We ran DFT (PBEsol) on rhombohedral B6Si (R-3m, #166) (remark: without LO-TO splitting) and found that its highest zone-center phonon is 988 cm⁻¹.
We ran PET-OMat-S (machine-learned potential) on tetragonal YRu2Ga2C (P4/mmm, #123) (remark: without LO-TO splitting) and found that its highest zone-center phonon is 484 cm⁻¹.
When hexagonal PbAt2 (P6_3mc, #186) (under uniaxial strain of -1.2% in the [11-20] direction) is calculated with DFT (LDA) (remark: without LO-TO splitting), the highest zone-center phonon is 116 cm⁻¹.
We ran hybrid DFT (HSE06) on Ta5Pt (C2/m) (remark: without LO-TO splitting) and found that its highest zone-center phonon is 191 cm⁻¹.
We ran vdW-DF3-opt1 on 1T-TaS2 (under uniaxial strain of +3.6% in the [11-20] direction) (remark: without LO-TO splitting) and found that its highest zone-center phonon is 364 cm⁻¹. When unstrained TaS2 (2H, P63/mmc) is measured, the highest zone-centre phonon is 404 cm⁻¹ (single crystal, 300 K, Raman spectroscopy).
When rhombohedral In4GaAsSb4 (R3m, #160) (pressurized to 1.5 GPa) is calculated with DFT (r2SCAN) (remark: without LO-TO splitting), the highest zone-center phonon is 218 cm⁻¹.
We ran DFT (PBEsol) on rhombohedral Ta2GaB (R3m, #160) (in the Ta2GaC lattice) (remark: without LO-TO splitting) and found that its highest zone-center phonon is 741 cm⁻¹.
We ran DFT (r2SCAN) on tetragonal HgBe4S5 (I-4m2, #119) (under uniaxial strain of -3% in the [110] direction) (remark: without LO-TO splitting) and found that its highest zone-center phonon is 648 cm⁻¹.
We ran DFT (PBEsol) on orthorhombic Zr2NbNi2 (Immm, #71) (remark: without LO-TO splitting) and found that its highest zone-center phonon is 279 cm⁻¹.
When cubic LaCu4In (F-43m, #216) (+1% isotropic strain within the (001) plane) is calculated with DFT (r2SCAN) (remark: without LO-TO splitting), the highest zone-center phonon is 210 cm⁻¹.
We ran DFT (r2SCAN) on Mg2AlNbO6 (I4/m) (remark: without LO-TO splitting) and found that its highest zone-center phonon is 924 cm⁻¹.
When TiS2 (P21/c) is calculated with GFN1-xTB (tight binding) (remark: without LO-TO splitting), the highest zone-center phonon is 384 cm⁻¹.
When trigonal Mg2Hg2SSe3 (P3m1, #156) is calculated with DFT (r2SCAN) (remark: without LO-TO splitting), the highest zone-center phonon is 347 cm⁻¹.
We ran Vashishta (force field) on hexagonal SiO2 (P6_322, #182) (under uniaxial strain of +0.8% in the [0001] direction) (remark: without LO-TO splitting) and found that its highest zone-center phonon is 579 cm⁻¹. Measurements on unstrained SiO2 (P42/mnm) find a highest zone-centre phonon of 966.2 cm⁻¹ (Raman).
We ran MACE-MPA-0 (machine-learned potential) on hexagonal Ti3Ir2NiZn3 (P-62m, #189) (remark: without LO-TO splitting) and found that its highest zone-center phonon is 226 cm⁻¹.
When tetragonal KAuTe2 (P4/mbm, #127) (in the KAuSe2 lattice) is calculated with DFT (PBEsol) (remark: without LO-TO splitting), the highest zone-center phonon is 199 cm⁻¹.
When orthorhombic PtCuPTe2 (Cmc2_1, #36) is calculated with PET-OMAD-S (machine-learned potential) (remark: without LO-TO splitting), the highest zone-center phonon is 337 cm⁻¹.
We ran DFT (r2SCAN) on orthorhombic Hg2BeSeTe2 (Imm2, #44) (pressurized to 3 GPa) (remark: without LO-TO splitting) and found that its highest zone-center phonon is 448 cm⁻¹.
We ran DFT (r2SCAN) on LaNbO4 (C2/m) (remark: without LO-TO splitting) and found that its highest zone-center phonon is 809 cm⁻¹. When LaNbO4 (monoclinic fergusonite, C2/c) is measured, the highest zone-centre phonon is 803.4 cm⁻¹ (powder, 300 K, Raman spectroscopy).
When ScZrIr2 (Fm-3m) is calculated with DFT (LDA) (remark: without LO-TO splitting), the highest zone-center phonon is 261 cm⁻¹.
We ran PET-OMat-S (machine-learned potential) on orthorhombic SnMoGe2 (Pmc2_1, #26) (remark: without LO-TO splitting) and found that its highest zone-center phonon is 253 cm⁻¹.
We ran DFT (PBEsol) on Cd4Zn2Al (I4/mmm) (remark: without LO-TO splitting) and found that its highest zone-center phonon is 248 cm⁻¹.
We ran DFT (PBEsol) on monoclinic BaSrBi2S5 (Cm, #8) (remark: without LO-TO splitting) and found that its highest zone-center phonon is 271 cm⁻¹.
When NaNbO3 (P4mm) is calculated with MACE-MPA-0 (machine-learned potential) (remark: without LO-TO splitting), the highest zone-center phonon is 683 cm⁻¹.